DFT results

Q: What does PBEsol+U+SOC give for CePdAs2 [P4/nmm, #129]?
A: The density of states N(E) averaged over approximately EF ± 0.2 eV is 0.979 states/eV per atom.

Q: What does DFT (LDA) give for ScZr4In [Cmmm, #65]?
A: The density of states N(E) averaged over approximately EF ± 0.2 eV is 1.198 states/eV per atom.

Task: estimate the DFT-PBEsol result for UGa2 [P6/mmm] (remark: doubtful: the cell's symmetry or starting geometry may have kept it from a lower structure).
Answer: density of states N(E) averaged over approximately EF ± 0.2 eV 1.392 states/eV per atom, Fermi-surface average of vF 2.458 10⁵ m/s, spin polarization around the Fermi energy 24.30 % and maximum local spin moment 1.947 μ_B
In the lab, it shows an ordered moment of 3 μB (for U, give or take 0.2, by neutron diffraction, on a powder).

Q: What does OFR2 give for BaVNiP2 [I-4m2, #119] (+1% (001) biaxial strain)?
A: The density of states N(E) averaged over approximately EF ± 0.2 eV is 0.345 states/eV per atom, the spin polarization around the Fermi energy is 62.71 % and the maximum local spin moment is 1.152 μ_B.

Task: estimate the MS2 result for Ti2GaC MAX phase [P6_3/mmc, #194] (+2.4% uniaxial strain parallel to [0001]).
Answer: density of states N(E) averaged over approximately EF ± 0.2 eV 0.329 states/eV per atom

Task: estimate the DFT (LDA) result for Sr2Ti2Sb2OF2 [I4/mmm].
Answer: density of states N(E) averaged over approximately EF ± 0.2 eV 0.424 states/eV per atom

Task: estimate the DFT (LDA) result for SnPt2SSe5 [P3m1, #156] ((0001) biaxial strain, ε∥ = +3%, ε⊥ = 0).
Answer: density of states N(E) averaged over approximately EF ± 0.2 eV 0.148 states/eV per atom

Task: estimate the MS1 result for Ga4S4SeTe [C2/m, #12].
Answer: density of states N(E) averaged over approximately EF ± 0.2 eV 0.402 states/eV per atom

Task: estimate the PBEsol+SOC result for TiRhCoCu [Pmmm, #47].
Answer: density of states N(E) averaged over approximately EF ± 0.2 eV 0.771 states/eV per atom, maximum local spin moment 0.682 μ_B and maximum on-site orbital magnetic moment (absolute value) 0.059 μ_B

Task: estimate the DFT-r2SCAN result for Nb5Ta [P-62m, #189] (with the lattice vectors of Hf5Ta).
Answer: density of states N(E) averaged over approximately EF ± 0.2 eV 1.707 states/eV per atom

Task: estimate the DFT-r2SCAN result for ZrVSi [P-62m, #189] (with the lattice vectors of ZrTiSi).
Answer: density of states N(E) averaged over approximately EF ± 0.2 eV 0.880 states/eV per atom, spin polarization around the Fermi energy -16.08 % and maximum local spin moment 1.747 μ_B

Task: estimate the SCAN result for KLiAuAs [R3m, #160] (with the lattice vectors of KLiTlAs).
Answer: density of states N(E) averaged over approximately EF ± 0.2 eV 0.155 states/eV per atom and Fermi-surface average of vF 4.635 10⁵ m/s